Computed values

crystal; space group; system; method; result; observed
Ga₄Al₂N₃P₃; R3; point defect C_N, 1-in-6 replacement; r2SCAN; "lattice constant a 5.984 Å; lattice constant c 17.74 Å; mean distance from the doped site to its 4 nearest neighbours 2.021 Å; change in volume per atom -0.133 %"; -
hexagonal perovskite Ba₅Ta₄O₁₅; -; point defect Ru_Ta (3-fold site), 1-in-4 replacement; r2SCAN; "lattice constant a 5.782 Å; lattice constant c 11.79 Å; mean distance from the doped site to its 3 nearest neighbours 1.839 Å; change in volume per atom -1.125 %"; -
MgZrNb2O8; P2; V substituting for Zr, 1 in 4; r2SCAN; "lattice constant a 4.773 Å; lattice constant b 5.682 Å; lattice constant c 5.064 Å; mean distance from the doped site to its 6 nearest neighbours 1.954 Å; change in volume per atom -1.561 %"; -
Mg2Ge; P31m; Li substituting for Mg (4-fold site), 1 in 18; r2SCAN; "lattice constant a 7.077 Å; lattice constant c 4.081 Å; mean distance from the doped site to its 4 nearest neighbours 2.692 Å; change in volume per atom -1.013 %"; -
GaAl2P3; Pmm2; -; r2SCAN; "lattice constant a 3.865 Å; lattice constant b 11.60 Å; lattice constant c 5.460 Å"; -
Mg₄La₃Sc; P4/mmm; point defect Li_Mg (9-fold site), x_Li = 6.25%; r2SCAN; "lattice constant a 3.846 Å; lattice constant c 15.81 Å; mean distance from the doped site to its 9 nearest neighbours 3.300 Å; change in volume per atom -0.127 %"; -
Mg₂SiO₄; P3̄m1; point defect Cu_Si, 1-in-6 replacement; HSE06; "lattice constant a 5.955 Å; lattice constant c 4.807 Å; mean distance from the doped site to its 4 nearest neighbours 1.827 Å; change in volume per atom 0.957 %"; -
fcc Ir; -; point defect Ag_Ir, x_Ag = 6.25%; r2SCAN; "lattice constant a 3.858 Å; mean distance from the doped site to its 12 nearest neighbours 2.770 Å; change in volume per atom 1.066 %"; -
MgCu₄In; F4̄3m; -; r2SCAN; lattice constant a 6.986 Å; a = 7.059 Å (diffraction)
Y2RuNi3Ga4; P-4m2; Sn substituting for Ga (site 2 of 3), 1 in 16; r2SCAN; "lattice constant a 4.147 Å; lattice constant c 9.643 Å; mean distance from the doped site to its 4 nearest neighbours 2.491 Å; change in volume per atom 1.153 %"; -
CaZnAl; C2/m; Au substituting for Zn, 1 in 12; r2SCAN; "lattice constant a 9.597 Å; lattice constant b 5.555 Å; lattice constant c 5.596 Å; mean distance from the doped site to its 6 nearest neighbours 2.792 Å; change in volume per atom -0.065 %"; -
HfRuGe; Cc; point defect As_Ge (next to 3 Hf and 6 Ru), 1-in-12 replacement; r2SCAN; "lattice constant a 10.05 Å; lattice constant b 11.58 Å; lattice constant c 6.724 Å; mean distance from the doped site to its 9 nearest neighbours 2.621 Å; change in volume per atom -0.028 %"; -
Zn₃Mo₂O₉; P2₁/m; point defect Te_Zn (site 2 of 3), 1-in-6 replacement; r2SCAN; "lattice constant a 7.947 Å; lattice constant b 7.148 Å; lattice constant c 9.107 Å; mean distance from the doped site to its 5 nearest neighbours 2.377 Å; change in volume per atom 6.773 %"; -
SnGe₂Te₃; P3m1; point defect Sb_Te (site 3 of 3), x_Sb = 8.33%; r2SCAN+rVV10; "lattice constant a 4.203 Å; lattice constant c 11.25 Å; mean distance from the doped site to its 3 nearest neighbours 2.770 Å; change in volume per atom -0.975 %"; -
Rb₃ZnH₅; I4/mcm; point defect Cu_Zn, 1-in-4 replacement; r2SCAN; "lattice constant a 7.813 Å; lattice constant c 11.68 Å; mean distance from the doped site to its 4 nearest neighbours 1.611 Å; change in volume per atom 0.050 %"; -
1T''-VTe₂; C2/m; -; r2SCAN+D3(BJ); "lattice constant a 14.30 Å; lattice constant b 3.579 Å; lattice constant c 9.136 Å; density 6.981 g/cm³; mean distance to the nearest neighbour 2.617 Å; β of the conventional cell 110.8 °"; -
Y3PtIn5; P-62m; -; r2SCAN; "lattice constant a 7.477 Å; lattice constant c 4.468 Å; density 7.951 g/cm³; mean distance to the nearest neighbour 2.909 Å; shortest distance between two atoms 2.869 Å"; -
NbVMo₆; P4/mmm; point defect Re_Mo (site 2 of 3), 1-in-24 replacement; r2SCAN; "lattice constant a 4.445 Å; lattice constant c 6.291 Å; mean distance from the doped site to its 8 nearest neighbours 2.730 Å; change in volume per atom -0.271 %"; -
Nb₅Cr₄Al; P4/mmm; -; r2SCAN; "lattice constant a 3.130 Å; lattice constant c 15.45 Å; density 7.672 g/cm³; mean distance to the nearest neighbour 2.664 Å; shortest distance between two atoms 2.612 Å"; -
TiAu₃Zn₂; P4/mmm; -; r2SCAN; "lattice constant a 3.052 Å; lattice constant c 10.37 Å; density 13.23 g/cm³; mean distance to the nearest neighbour 2.750 Å; shortest distance between two atoms 2.735 Å"; -
Hf₂TiSe₃Te₃; P3m1; point defect P_Te (site 3 of 3), 1-in-12 replacement; r2SCAN+D3(BJ); "lattice constant a 3.777 Å; lattice constant c 19.40 Å; mean distance from the doped site to its 3 nearest neighbours 2.404 Å; change in volume per atom -0.892 %"; -
ThIrBi; -; (110) film, with a thickness of about 7 Å; PBEsol; "lattice constant a 4.787 Å; lattice constant b 6.770 Å; mean distance to the nearest neighbour 2.827 Å; height between the outermost atoms 5.115 Å"; -
KLaSn₂O₆; I4̄2m; -; r2SCAN; "lattice constant a 5.672 Å; lattice constant c 8.260 Å; density 6.393 g/cm³; mean distance to the nearest neighbour 2.167 Å; mean distance from Sn to its 6 nearest neighbours 2.061 Å"; -
NaLiSiH6; P312; -; r2SCAN; "lattice constant a 4.654 Å; lattice constant c 4.668 Å"; -